DFT results

According to BEEF-vdW, a neutral W vacancy in WNi3 in I4/mmm (36-atom cell) has an average DOS within approximately ±0.4 eV of the Fermi level of 0.643 states/eV per atom.
At the DFT-PBEsol level, substitutional Hf on the Y site (Hf_Y) in hexagonal Y2RuFe3 in P63/mmc (1 in 12) shows a unit cell dimension a of 5.019 Å, a unit-cell parameter c of 8.529 Å, a mean distance between the dopant and its 16 nearest neighbours of 2.974 Å and a relative change in volume per atom of -0.858 %.
At the DFT-r2SCAN level, the neutral Al vacancy (V_Al) (site 3 of 8) in monoclinic TiMo2Al8 in Cm (33-atom cell) shows an average DOS within approximately ±0.4 eV of the Fermi level of 0.413 states/eV per atom.
At the DFT-r2SCAN level, the tetragonal ZrCo2Ni4(1 0 1) surface in I4/mmm (3.7 Å film) shows a magnetization M of 0.70 μB per atom.
At the DFT-r2SCAN level, monoclinic MnRuIr4 in P2/m shows a magnetization M of 0.39 μB per atom.
According to DFT (LDA), Cd10S2Te3Se5 in Pm (remark: doubtful: it includes the strain energy of another functional's geometry) has a ΔEf of -0.46 eV per atom.
According to DFT-r2SCAN, the orthorhombic BeZnTe2(0 1 0) surface in Pmc21 (14.3 Å film) has an electron affinity χ of 3.11 eV.
At the DFT-PBEsol level, tetragonal gadolinium cuprate (Gd2CuO4) in I4/mmm shows a V/N of 12.5 Å3/atom. Measurements on it find a volume of 12.85 Å³/atom (diffraction).
At the DFT-HSE06 level, the tetragonal ordered Cd0.4Hg0.4Zn0.2Se(1 0 0) surface in I-4m2 (4.2 Å film) shows an ionization energy of 5.92 eV.
At the SOGGA level, the neutral Se vacancy (V_Se) (site 7 of 7) in trigonal ordered Ga0.5Al0.5Te0.125Se0.875 in P3m1 (48-atom cell, from the pure elements) (remark: doubtful: it includes the strain energy of another functional's geometry) shows an E_f of 2.97 eV.
According to r2SCAN+D3(BJ)-ATM, substitutional H on the O site (H_O) (next to 2 Ga and 1 Ta) in wolframite-type gallium tantalate (1 in 16) has a total spin moment per cell of 1 Bohr magnetons.
At the DFT-r2SCAN level, an atomically thin sheet of trigonal Ti2CF2 in P-3m1 (2 layers) shows an average DOS within approximately ±0.2 eV of the Fermi level of 0.353 states/eV per atom.
According to DFT-HSE06, orthorhombic K4Au2PBi in Amm2 has a computed band gap Eg of 1.53 eV.
At the DFT-r2SCAN level, the monoclinic BaCuCrTe3(0 1 0) surface in P21/m (6.3 Å film) shows a vacuum work function of 3.87 eV.
According to PBEsol+SOC, the monoclinic Y8ZnAl2(1 0 0) surface in C2/m (8.8 Å film) has a vacuum work function of 3.31 eV.
At the OFR2 level, neutral Na on the Ru site (Na_Ru) in monoclinic NaSr2RuO6 in P21/c (40-atom cell) (remark: doubtful: the moment doesn't fit the electron count, so bands are partly filled on this k-mesh) shows a computed energy gap between occupied and unoccupied states of 0.000 eV.
According to DFT-HSE06, the monoclinic ordered TlBr0.8I0.2(1 1 0) surface in C2/m (8.9 Å film) has a mean nearest-neighbour (NN) spacing of 3.126 Å, a slab thickness between the outermost nuclei of 8.075 Å and a closest atom–atom distance of 2.999 Å.
At the PBEsol+DMFT level, trigonal niobium diboride (NbB2) in P-3m1 shows a maximum dynamically screened moment of a d shell in the paramagnetic state of 0.071 Bohr magnetons and an instantaneous d-shell moment (maximum over sites) of 1.678 Bohr magnetons.
At the DFT-r2SCAN level, substitutional Zr on the Sc site (Zr_Sc) (14-fold site) in rhombohedral Sc4Pt2NiZn in R-3m (1 in 16) shows a unit cell dimension a of 4.620 Å, a unit-cell parameter c of 22.63 Å, a mean distance between the dopant and its 14 nearest neighbours of 2.990 Å and a relative change in volume per atom of 0.466 %.
According to DFT-r2SCAN, a neutral H interstitial defect (H_i) in hexagonal Ti2RuAl3 in P63/mmc (36-atom cell, from the pure elements) has an E_f of -0.13 eV.
According to DFT-r2SCAN, a neutral Ar interstitial defect (Ar_i) in trigonal KNaTeBr6 in P312 (27-atom cell) has a maximum host-atom displacement Δr_max of 0.707 Å.
At the DFT-r2SCAN level, hexagonal Pd2Sn3 in P63/mmc shows an average DOS within approximately ±0.2 eV of the Fermi level of 0.311 states/eV per atom.
According to HSE06+D3(BJ), a sheet of Hf2ZrSnS8 in C2/m (1 layer) has an electron affinity χ of 5.37 eV.
At the DFT-r2SCAN level, the tetragonal MgLaIrGe2(1 0 0) surface in I-4m2 (12.5 Å film) shows a vacuum work function of 3.62 eV.